- IrF3 (R-3c), (10-11) surface, ending in half a plane of Ir over F, from the bulk band edges: HSE06 ionization potential 7.94 eV
- SrTiN<sub>2</sub> (P4/nmm), titanium-site aluminum: r2SCAN with HSE06 band edges (remark: further charges may be stable) unpaired electrons (charge 0) 1, unpaired electrons (charge -1) 0.00
- V<sub>3</sub>Mo<sub>3</sub>Sb<sub>2</sub> (10-11) (R32), top layer VMoSb, then Mo: r²SCAN work function 4.23 eV
- ordered Hf<sub>0.5</sub>Zr<sub>0.5</sub>O<sub>2</sub> (Pc), complex of a hafnium vacancy and hafnium-site tantalum, ordered arrangement of the alloy atoms: HSE06 (remark: Ta_Hf–v_Hf(-5) may not be converged; some electrons of Ta_Hf(-4) may be the host's own; v_Hf can rearrange into a lower defect) binding energy (positive if they attract) (Fermi level at the conduction band's bottom) -1.20 eV
- Gd<sub>5</sub>Ru<sub>2</sub> (110) (C2/c), top layer Gd, then Ru: r²SCAN tensile surface stress averaged over directions 0.7 N/m
- anhydrite II (CaSO<sub>4</sub>): r²SCAN nearest neighbours (S–O) 1.48 Å, nearest neighbours (Ca–O) 2.35 Å
- Ba<sub>3</sub>MgSb<sub>2</sub>O<sub>9</sub> (10-10) (P6<sub>3</sub>/mmc), top layer half a plane of Ba<sub>2</sub>Mg<sub>2</sub>, then O: r²SCAN filled surface states above valence top 0.29 eV, empty surface states below conduction bottom 0.43 eV, tensile surface stress averaged over directions -0.6 N/m
- ordered TiGe<sub>1.5</sub>Si<sub>0.5</sub> (Pmma), dilute Pd dopant: r²SCAN (remark: it replaces Si) heat of solution at saturation -0.05 eV, change of volume 0.6 Å³ per solute atom
- Zn<sub>4</sub>(P<sub>2</sub>S<sub>6</sub>)<sub>3</sub> (C2/m), sulfur-site chlorine, Wyckoff position 8j (0.08, 0.35, 0.34), chemical potential limit giving the lowest defect formation energy: r2SCAN+rVV10 with HSE06 band edges formation energy with Fermi level in mid gap 1.23 eV
- Cu6NbVTe8 (P-42m), V on Nb's site, in the growth that favours it most: r2SCAN+rVV10 with HSE06 band edges formation energy with Fermi level in mid gap -0.01 eV
- AgIn(Se<sub>1−x</sub>S<sub>x</sub>)<sub>2</sub> (x = 0.25) (I-42d), random solid solution: r2SCAN+rVV10 volume 26.7 Å³/atom
- bytízite (Cu<sub>3</sub>SbSe<sub>3</sub>): r²SCAN formation energy -0.18 eV/atom [observed: formation enthalpy = -164 kJ/mol, or -0.2428 eV/atom (powder, 298 K, EMF)]
- diamond-cubic Ge, complex of sulfur on a lattice site and aluminum on a lattice site: HSE06 transition level above valence band (+1/0) 0.53 eV, transition level below conduction band (+1/0) 0.22 eV, transition level above valence band (0/-1) 0.61 eV, transition level below conduction band (0/-1) 0.14 eV
- diamond-cubic Si, As<sub>i</sub> diffusion, charge state +1: HSE06 (remark: In r2SCAN a form with the displaced host atom further from the guest, or the host further rearranged, lies up to 0.1 eV below the lowest compact form; In this method r2SCAN's two structures are level within 0.03 eV, so they probably aren't its own minimum and saddle, and its own barrier may be higher) migration barrier (in all three dimensions) 0.03 eV
- Ho<sub>2</sub>Au<sub>2</sub>Sn (100) (P4<sub>2</sub>/mnm), top layer 2 Au, then Ho: r²SCAN work function 3.88 eV
- IrSiS (P2<sub>1</sub>/c), silicon vacancy: r2SCAN with HSE06 band edges (remark: further charges may be stable) transition level above valence band (-1/-2) 1.24 eV, transition level below conduction band (-1/-2) 0.58 eV
- Cu<sub>2</sub>BeSiTe<sub>4</sub> (I-42m), beryllium antisite on the silicon site, optimal growth conditions for forming the defect: r2SCAN+rVV10 with HSE06 band edges (remark: further charges may be stable) formation energy with Fermi level in mid gap 0.42 eV
- Ag<sub>3</sub>PS<sub>4</sub> (Pmn2<sub>1</sub>), silver diffusion via vacancies, ion charge: 1, path: the easiest: HSE06 on a learned potential's paths migration barrier 0.32 eV
- Sc<sub>4</sub>Mg<sub>3</sub>Ni (100) (P4/mmm), top layer Mg<sub>3</sub>Ni, then 4 Sc and, on the other side, top layer 4 Sc, then Mg<sub>3</sub>Ni: r²SCAN mean surface energy 1.42 J/m², mean tensile surface stress averaged over directions 1.0 N/m
- corundum (Al<sub>2</sub>O<sub>3</sub>), complex of aluminum-site lanthanum and aluminum-site calcium: r²SCAN (remark: the host may rearrange around Ca_Al–La_Al(+1)) transition level above valence band (+2/+1) -0.17 eV, transition level above valence band (+1/0) 0.15 eV
- AgBiS<sub>2</sub> (01-12) (R-3m), top layer half a plane of S, then AgBi: r²SCAN outer atoms move out from slab middle (S) -0.32 Å
- ZnSeO<sub>3</sub> (Pnma), oxygen-site fluorine, Wyckoff position 8d at (0.19, 0.08, 0.37): r2SCAN with HSE06 band edges transition level above valence band (+1/0) 2.54 eV, transition level below conduction band (+1/0) 2.64 eV, transition level above valence band (0/-1) 3.29 eV, transition level below conduction band (0/-1) 1.88 eV
- PbZrO3 (Pbam), (010) surface, ending in half a plane of O over O: r²SCAN surface energy 1.04 J/m2
- (Lu<sub>x</sub>In<sub>1−x</sub>)<sub>2</sub>Si<sub>2</sub>O<sub>7</sub> (x = 0.35) (C2/m), random solid solution: HSE06 theoretical band gap 5.12 eV